DFT results

We ran PBEsol on yavapaiite-type MoBaP₂O₈ (+2% uniaxial strain along [001]) and found that its lattice parameter a is 8.371 angstrom, its lattice parameter b is 5.231 angstrom, its cell parameter along the c axis is 7.923 angstrom, its mass density is 4.062 g/cm^3, its average distance from each atom to its closest neighbor is 1.682 angstrom and its minimum first-shell distance around Ba is 2.810 angstrom. When MoBaP2O8 (C2/m) is measured, a = 8.178, b = 5.278, c = 7.802 Å (2 K, high-resolution neutron powder diffraction, on the paper's own axes). We ran MACE-MPA-0 (machine-learned potential) on ZrHfPb₂O₆ (Fm-3m, cubic) (remark: without LO-TO splitting) and found that its highest Γ-point phonon frequency is 800 1/cm. We ran PBE on InGa3Sb4 (R3m) and found that its mean atomic volume is 31.6 Å^3/atom. When NiTi (Pm-3m, cubic) (on the lattice of TiPt) is calculated with LDA, the net spin moment is 0.00 μB/atom. When In₄TeSeS₂ (P3m1, trigonal) is calculated with PBE+D3(BJ), the elastic tensor component C44 is 11.36 GPa. We ran HSE06@PBE on a sheet of Hf2ZrS6 (+1% biaxial strain in its plane) and found that its calculated smallest direct gap is 2.366 eV. When CsK3Cr2F12 (P-4m2) is calculated with PBE+U, the maximum local spin moment is 2.010 μ_B. We ran LDA+U on Cr₂ZnO₄ (I4₁/amd, tetragonal) and found that its conduction-band effective mass is 0.82 m_0. We ran GW (G0W0@PBE) on 4H-SiC (started as P63mc) and found that its calculated bandgap is 3.06 eV. As measured, SiC (P63mc) has a band gap of 3.26 eV (4H polytype). When LiI (P6₃mc, hexagonal) is calculated with PBE, the calculated bandgap is 4.49 eV. When LiI (P63mc) is measured, the optical gap is 6.12 eV (film, exciton spectrum). When InAlS3 (R-3c) is calculated with MACE-MPA-0 (machine-learned potential) (remark: without LO-TO splitting), the highest Γ-point phonon frequency is 352 1/cm. When In₄AsN₃ (P-43m, cubic) (+0.75% uniaxial strain along [001]) is calculated with LDA, the strain-induced change in total energy is 0.196 meV atom⁻¹ and the uniaxial stress (tension positive) is 0.527 GPa. We ran PBE on NbInO₂S₂ (Cmmm, orthorhombic) and found that its mean atomic volume is 16.9 Å^3/atom. When ZnCd₂STe₂ (Imm2, orthorhombic) (+2% biaxial strain in the (001) plane, other dimensions held) is calculated with LDA, the calculated smallest direct gap is 0.483 eV. When zinc-blende GaP (F-43m) is calculated with PBE+D3, the mean atomic volume is 20.5 Å^3/atom. When GaP (F-43m) is measured, the volume is 20.24 Å³/atom (diffraction). We ran PBEsol on Hg₂STe (P-4m2, tetragonal) (-0.5% biaxial strain in the (001) plane) and found that its mean atomic volume is 29.7 Å^3/atom. When TaNb3C3 (R3m) (+1.5% biaxial strain in the (0001) plane) is calculated with MACE-MPA-0 (machine-learned potential), the strain-induced change in total energy is 8.571 meV atom⁻¹ and the average in-plane stress (tensile positive) is 7.141 GPa. We ran r²SCAN on Cd₃Br₄Cl₂ (P-1, triclinic) (-3.6% biaxial strain in the (100) plane) and found that its conduction-band effective mass is 0.30 m_0. We ran rev-vdW-DF2 on GeSi₆C₇ (R3m, rhombohedral) (at 1.5 GPa) and found that its volume change is -1.466 %. When SnO₂ (P6₂22, hexagonal) is calculated with PBEsol, the mean atomic volume is 22.7 Å^3/atom. As measured, SnO2 (P42/mnm) has a volume of 11.92 Å³/atom (diffraction). We ran PW91 on TaBiBa₂O₆ (Fm-3m, cubic) and found that its E_f is -2.67 eV/atom. When Cd2ZnCl6 (P-3m1) (+4.5% uniaxial strain along [11-20]) is calculated with r²SCAN+D3(BJ), the mean lateral strain ε_lat is -1.496 %. We ran PBEsol on Ni₃MgO₄ (R-3m, rhombohedral) (at 6 GPa) and found that its net spin moment is 0.00 μB/atom. When Mo₃Ta₃C₄ (P3m1, trigonal) is calculated with PET-OMat-S (machine-learned potential), the frequency of the lowest Γ-point optical mode (negative values denote imaginary frequencies) is 15.41 1/cm.